Computed values

cubic Mg2C (Fm-3m) (+3% biaxial strain parallel to (001)) was studied in r2SCAN meta-GGA (remark: without LO-TO splitting), where its highest zone-center phonon frequency equals 384 cm⁻¹. dolomite-type CdMgC2O6 (R-3) was studied in r²SCAN+D4 (remark: without LO-TO splitting), where its highest zone-center phonon frequency equals 1440 cm⁻¹. TaNb2W3C3 (P3m1) was studied in PET-OMat-S (machine-learned potential) (remark: without LO-TO splitting), where its highest zone-center phonon frequency equals 643 cm⁻¹. Within PET-OMat-S (machine-learned potential), L10 VPt (-2% biaxial strain parallel to (001)) (remark: without LO-TO splitting) is found to have a highest zone-center phonon frequency of 231 cm⁻¹. Within GGA-PBEsol, hexagonal Ca2Cu2AsSb (P-6m2) (-2.4% biaxial strain parallel to (10-10)) (remark: without LO-TO splitting) is found to have a highest zone-center phonon frequency of 252 cm⁻¹. Within r²SCAN+D3(BJ)-ATM, rhombohedral CsTlO2 (R-3m) (-0.75% biaxial strain parallel to (0001)) (remark: without LO-TO splitting) is found to have a highest zone-center phonon frequency of 422 cm⁻¹. Within r2SCAN meta-GGA, tetragonal Y2MoO2 (I4/mmm) (remark: not the ground state; without LO-TO splitting) is found to have a highest zone-center phonon frequency of 518 cm⁻¹. alpha-FeSi2 (-2.4% biaxial strain parallel to (001)) was studied in SG4 (remark: without LO-TO splitting), where its highest zone-center phonon frequency equals 553 cm⁻¹. monoclinic In4SeS3 (Cm) (+1% biaxial strain in (100), no Poisson relaxation) was studied in r²SCAN+D3(BJ) (remark: without LO-TO splitting), where its highest zone-center phonon frequency equals 304 cm⁻¹. Within GFN1-xTB (tight binding), orthorhombic Ge7C (Pmm2) (remark: without LO-TO splitting) is found to have a highest zone-center phonon frequency of 438 cm⁻¹. orthorhombic MgRhZn (Amm2) (+3% biaxial strain in (100), no Poisson relaxation) was studied in r2SCAN meta-GGA (remark: without LO-TO splitting), where its highest zone-center phonon frequency equals 315 cm⁻¹. rhombohedral MgLu2HfO6 (R-3) was studied in DFT-LDA (remark: without LO-TO splitting), where its highest zone-center phonon frequency equals 693 cm⁻¹. KH4WNS4 (I-4) was studied in rVV10 (remark: without LO-TO splitting), where its highest zone-center phonon frequency equals 3097 cm⁻¹. tetragonal AlN (P42/mnm) (external pressure of 12 GPa) was studied in GGA-PBEsol (remark: without LO-TO splitting), where its highest zone-center phonon frequency equals 852 cm⁻¹. In experiments on AlN (F-43m), the highest zone-centre phonon is 646 cm⁻¹ (film, infrared spectroscopic ellipsometry). tetragonal Ta2Co (I4/mcm) (-1% biaxial strain parallel to (110)) was studied in EAM (force field) (remark: without LO-TO splitting), where its highest zone-center phonon frequency equals 315 cm⁻¹. Within GGA-PBEsol, AuPbAs (P3m1) (on the lattice of AuSbAs) (remark: without LO-TO splitting) is found to have a highest zone-center phonon frequency of 175 cm⁻¹. triclinic ZnScGaSe3Te (P1) (lattice fixed to that of ZnAlGaSe3Te) was studied in GGA-PBEsol (remark: without LO-TO splitting), where its highest zone-center phonon frequency equals 302 cm⁻¹. Within PET-OMat-S (machine-learned potential), orthorhombic IrPtSi2 (Pmc21) (remark: without LO-TO splitting) is found to have a highest zone-center phonon frequency of 425 cm⁻¹. Within r2SCAN meta-GGA, La4N2S3 (C2/c) (+3% uniaxial strain along [010], other dimensions held) (remark: without LO-TO splitting) is found to have a highest zone-center phonon frequency of 524 cm⁻¹. cubic TiRhCuAl (F-43m) was studied in GGA-PBEsol (remark: without LO-TO splitting), where its highest zone-center phonon frequency equals 300 cm⁻¹. Within PET-MAD-S 1.6+D3(BJ) (machine-learned potential), Na3HCl2 (P-3m1) (remark: without LO-TO splitting) is found to have a highest zone-center phonon frequency of 705 cm⁻¹. orthorhombic La2Br4ICl (Amm2) (applied [010]–[100] shear of +1.2%) was studied in GGA-PBEsol (remark: without LO-TO splitting), where its highest zone-center phonon frequency equals 216 cm⁻¹. orthorhombic AgRhSnS4 (Imma) was studied in GGA-PBEsol (remark: without LO-TO splitting), where its highest zone-center phonon frequency equals 378 cm⁻¹. α-Bi2O3 (P21/c) (external pressure of 15 GPa) was studied in r2SCAN meta-GGA (remark: without LO-TO splitting), where its highest zone-center phonon frequency equals 580 cm⁻¹.